{"compound": "tetragonal ZnPd3La2Sb4", "space_group": "P-4m2", "method": "r²SCAN", "cell volume per atom [Å³/atom]": 23}
{"compound": "Ti4SiC5", "space_group": "R3m", "method": "rev-vdW-DF2", "cell volume per atom [Å³/atom]": 12}
{"compound": "orthorhombic CTe2", "space_group": "Pbcn", "system": "+2.4% biaxial strain in the (001) plane", "method": "PET-OMAD-S+D3(BJ) (machine-learned potential)", "cell volume per atom [Å³/atom]": 26}
{"compound": "orthorhombic In2IrBa", "space_group": "Cmcm", "system": "+0.5% biaxial strain in the (001) plane", "method": "r²SCAN", "cell volume per atom [Å³/atom]": 26, "experiment": "unstrained In2IrBa (Cmcm): volume 25.71 Å³/atom (diffraction)"}